Calculated properties

GeSi₃O₈ in Immm, #71; vdW-DF-cx; calculated largest spacing between adjacent energy levels near the Fermi level 3.800 eV; calculated energy separation between the highest filled and lowest empty states 3.800 eV
B2 MoW, (1 1 0) facet, 8.9 Å film; PBEsol; average nearest-neighbor distance 2.657 angstrom; height difference between the highest and lowest nuclei in the film 6.573 angstrom; min. internuclear distance 2.641 angstrom
AlGaN₂ in P-4m2, #115, (1 0 0) facet, 4.7 Å film; PBEsol; average nearest-neighbor distance 1.849 angstrom; height difference between the highest and lowest nuclei in the film 3.223 angstrom; min. internuclear distance 1.794 angstrom
NaHS in P21/m, neutral Na vacancy, 36-atom cell; WC (remark: doubtful: the moment doesn't fit the electron count, so bands are partly filled on this k-mesh); net spin magnetic moment per cell 0.611 μ_B; maximum local spin moment 0.083 μ_B
WNbSe₃Te in P3m1, #156, neutral Cu in an interstitial position, 24-atom cell; rVV10; maximum displacement of a host atom from its unrelaxed position 0.243 angstrom
LaCu2 in P6/mmm, (10-11) surface, 5.3 Å film; PBEsol; WF 2.54 eV
Hg₂Mg in I4/mmm, #139, (0 0 1) facet, 8.8 Å film; PBE (remark: doubtful); near-Fermi-level density of states (DOS, window half-width ≈ 0.2 eV) 0.450 states/eV per atom
Cd₃SSe₂ in I-4m2, #119, (1 0 0) facet, 4.3 Å film; HSE06@PBE; ionisation energy 6.32 eV
SnSiO₄ in C222₁, #20; PBE (remark: doubtful: it includes the strain energy of another functional's geometry); formation energy from the elements -2.05 eV/atom
monoclinic zinc tungsten oxide, (0 0 1) facet, 7.5 Å film; PBE; ionisation energy 7.54 eV
Y₂Hf₂O₇ (yttrium hafnate) in C2/m, #12; LDA (remark: doubtful: it includes the strain energy of another functional's geometry); formation energy from the elements -3.91 eV/atom
Ti₃ZrN₄ in P4/mmm, #123, (1 1 0) facet, 10.8 Å film; PBEsol; surface formation energy 1.38 J m⁻²
rhombohedral BiFeO3 in R3c; HSE06; calculated largest spacing between adjacent energy levels near the Fermi level 3.380 eV; calculated energy separation between the highest filled and lowest empty states 3.380 eV; maximum local spin moment 4.128 μ_B [measured: ordered moment 3.75 μB (R3c, for Fe)]
hexagonal close-packed rhenium, (11-20) facet, 12.4 Å film; PBEsol; WF 4.59 eV [measured: work function 5.08 eV (single crystal, (11-20) face, clean surface, field emission)]
In2SiGeO7 in Cm; PBE (remark: doubtful); hole effective mass mh* harmonically averaged over directions 1.669 m0
Al₄As₃Sb in Cm, #8, (0 1 0) facet, 4.1 Å film; r²SCAN; ionisation energy 5.78 eV
IrRhPd2 in C2/m, (010) surface, 6.8 Å film; PBEsol; average nearest-neighbor distance 2.601 angstrom; height difference between the highest and lowest nuclei in the film 5.487 angstrom; min. internuclear distance 2.505 angstrom
PbSnGe₂ in P3m1, #156, (11-20) facet, 4.5 Å film; PBE; ionisation energy 4.59 eV
ScLa₃O₆ in R3, #146, Hf-for-La substitution (site 3 of 3), 1 in 9; HSE06; calculated largest spacing between adjacent energy levels near the Fermi level 3.551 eV; calculated energy separation between the highest filled and lowest empty states 1.117 eV; net spin magnetic moment per cell 1 μ_B; maximum local spin moment 0.083 μ_B
Ta2W2Mo in Fmm2; EAM (force field); Hill shear modulus 105.7 GPa; polycrystalline Young's modulus (Hill) 278.0 GPa; Poisson's ratio (Hill) 0.315; vL (polycrystal) 4.862 km s⁻¹; aggregate shear-wave velocity VS 2.529 km s⁻¹; Debye temperature from elastic constants 330.4 K
BaSrSbVO₆ in F-43m, #216; PET-OMat-S (machine-learned potential); Debye temperature from elastic constants 415.2 K
zinc-blende GaN in F-43m, (110) surface, 11.1 Å film; Stillinger-Weber (force field); surface formation energy 2.42 J m⁻²
Ti₃ZrO₈ in C222, #21, Hf-for-Ti substitution (site 1 of 2), 1 in 9; PBE; calculated largest spacing between adjacent energy levels near the Fermi level 2.481 eV; calculated energy separation between the highest filled and lowest empty states 2.481 eV
rock-salt zirconium(III) nitride in Fm-3m, #225, (0 0 1) facet, 15.9 Å film; PET-MAD-S 1.6 (machine-learned potential); surface formation energy 1.41 J m⁻²
corundum-type indium sesquioxide in R-3c, #167, Mo-for-In substitution, 1 in 16; HSE03 (remark: doubtful: the moment doesn't fit the electron count, so bands are partly filled on this k-mesh); calculated largest spacing between adjacent energy levels near the Fermi level 2.297 eV; calculated energy separation between the highest filled and lowest empty states 0.000 eV; net spin magnetic moment per cell 2.833 μ_B; maximum local spin moment 1.646 μ_B [measured: undoped In2O3 (rhombohedral (corundum-type), from the matched diffraction card and hexagonal indexing, R-3c): optical gap 3.08 eV (powder, UV-visible absorption)]
defect chalcopyrite cadmium selenogallate, Tl-for-Cd substitution, 1 in 5; PBEsol; cell length a 5.790 angstrom; c-axis length 10.77 angstrom; average distance from the dopant site to its 4 nearest neighbors 2.823 angstrom; relative variation of the volume per atom 1.765 %
TaNbN2 in Pmm2, under -1% of biaxial strain in the (010) plane ({11-20} on the underlying hexagonal axes); LAK; near-Fermi-level density of states (DOS, window half-width ≈ 0.4 eV) 0.050 states/eV per atom
InGaZnO4 in R3m, (11-20) surface, 6.6 Å film; AM05; calculated smallest direct gap 1.802 eV [measured: bulk InGaZnO4 (R-3m): band gap 3.5 eV (single crystal)]
VWS₃Se in P3m1, #156, As-for-Se substitution, 1 in 4; PBE+D3(BJ); cell length a 3.184 angstrom; c-axis length 11.84 angstrom; average distance from the dopant site to its 3 nearest neighbors 2.557 angstrom; relative variation of the volume per atom -1.007 %
Pb₂BiLa in P4/mmm, #123; PBEsol; formation energy from the elements -0.53 eV/atom
Ge₃Si₃N₈ in C2, #5; WC (remark: doubtful: it includes the strain energy of another functional's geometry); formation energy from the elements -0.62 eV/atom
ZnSnO3 in R32, neutral Zn-on-Sn antisite, 40-atom cell, from the pure elements; PBEsol; formation enthalpy 4.02 eV